First-principles data

r2SCAN+rVV10 predicts that barite-type KClO₄ has a cell length a of 8.676 Å, a unit-cell edge length b of 5.550 Å and a cell length c of 7.136 Å. Measurements on it find a = 8.768, b = 5.624, c = 7.204 Å (120 K, diffraction, on the paper's own axes).
PBE0 gives cubic LiF in Fm3̄m an ion-clamped dielectric constant of 1.96. Experiment gives LiF (Fm-3m) an electronic permittivity of 1.936 (at 589 nm, at sodium D line, not extrapolated to infinite wavelength).
r2SCAN+rVV10, corrected for spin-orbit coupling predicts that orthorhombic Gd₄GaSbS₉ in Aea2 has an E_form of -1.80 eV per atom.
r2SCAN gives perovskite KNiF3 in Pm-3m a bulk modulus B of 86 GPa. Experimentally, KNiF3 (Pm-3m) has a bulk modulus of 83.41 GPa (perovskite, 298 K, isothermal, ultrasonic pulse).
B3LYP predicts that L21 Pd₂TiSn has a cell length a of 6.501 Å. As measured, it has a = 6.335 Å (cubic MnCu2Al-type full Heusler, 300 K, powder XRD).
B3LYP gives monoclinic KSb₅S₈ in Pc (remark: it relaxed far from the starting structure) a calculated minimum vertical gap between the valence and conduction bands of 2.92 eV. In the lab, it shows an optical gap of 1.82 eV (crystalline).
HSE06 gives monoclinic Ba₂V₂Te₂O₁₁ in P2₁/m a calculated minimum vertical gap between the valence and conduction bands of 4.71 eV.
r2SCAN gives rock salt YbSe an isotropic shear modulus of 43.9 GPa, a polycrystalline Young's modulus E of 104 GPa, a Poisson coefficient ν in the isotropic approximation of 0.190, an elastic modulus C11 of 147 GPa, an elastic modulus C12 of 10.7 GPa and an elastic modulus C13 of 10.7 GPa.
OFR2 predicts that TiNiSb in F-43m has a spin magnetic moment μS on the titanium atom of 0.00 μB.
PBE+D3 predicts that tetragonal LiGdF₄ in I4₁/a has a spin magnetic moment μS on the gadolinium atom of 6.82 μB.
r2SCAN+rVV10 gives half-Heusler LaPdBi a cell volume per atom of 27.2 A^3/atom.
r2SCAN gives orthorhombic Bi₂I₄O₁₃ in P2₁2₁2₁ a binding energy per atom relative to free atoms of 3.06 eV per atom.
MS2 gives CsCl-type TlBr in Pm-3m a bulk modulus B of 25 GPa. Measurements on it find a bulk modulus of 22.4 GPa (adiabatic).
r2SCAN+rVV10, corrected for spin-orbit coupling predicts that cotunnite-type SnCl₂ in Pnma has an E_form of -1.21 eV per atom. When it is measured, the formation enthalpy is -328 kJ/mol (298 K).
BEEF-vdW gives trigonal RbAg₂SbS₄ in P3₂21 (remark: it relaxed far from the starting structure) a cell length a of 6.799 Å and a cell length c of 17.565 Å. Experiment gives it a = 6.63, c = 16.7 Å (diffraction).
r2SCAN+D4 predicts that Li2ZrF6 in P-31m has a cell length a of 4.938 Å and a cell length c of 4.633 Å. When it is measured, a = 4.98, c = 4.66 Å (diffraction).
PBE gives tetragonal SeO₂ in P4₂/mbc a cell length a of 8.782 Å and a cell length c of 5.211 Å. Experiment gives it a = 8.37, c = 5.062 Å (tetragonal).
optB88-vdW predicts that CsCl-type ScAu has a cell length a of 3.391 Å. In the lab, ScAu (Pm-3m) shows a = 3.37 Å (CsCl type, 298 K).
r2SCAN+D3 predicts that thiospinel MnCr₂S₄ (remark: D3 may have made this false) has a net magnetization of 0.86 μB/atom. Experimentally, it has a saturation moment per atom of 0.171 μB (spinel, 1.5 K, extrapolated to zero field, magnetization).
PBE0 predicts that orthorhombic Ag₂PdO₂ in Immm has a cell length a of 3.022 Å, a unit-cell edge length b of 4.507 Å and a cell length c of 10.243 Å. In the lab, Ag2PdO2 (Immm) shows a = 3.008 Å (X-ray powder diffraction, on the paper's own axes).
r2SCAN+rVV10, corrected for spin-orbit coupling predicts that tetragonal LaAu₂Ge₂ in I4/mmm has an E_form of -0.66 eV per atom.
r2SCAN predicts that B1 CaO (r2SCAN+rVV10 optimized structure) (remark: of the electrons alone, at long wavelengths) has a refractive index of 1.88 and a birefringence δ of 0.000. In experiments on it, the refractive index is 1.82.
HSE06 predicts that monoclinic NaSbS2 in C2/c has a cell volume per atom of 24.6 A^3/atom. Measurements on NaSbS2 (P-1) find a volume of 23.95 Å³/atom (diffraction).
BEEF-vdW gives monoclinic ZrSe₃ in P2₁/m a cell length a of 5.554 Å, a unit-cell edge length b of 3.790 Å, a cell length c of 9.983 Å and a lattice parameter β of 96.97 degrees. In the lab, it shows a = 5.415, b = 3.753, c = 9.473 Å (295 K, powder X-ray diffraction, on the paper's own axes).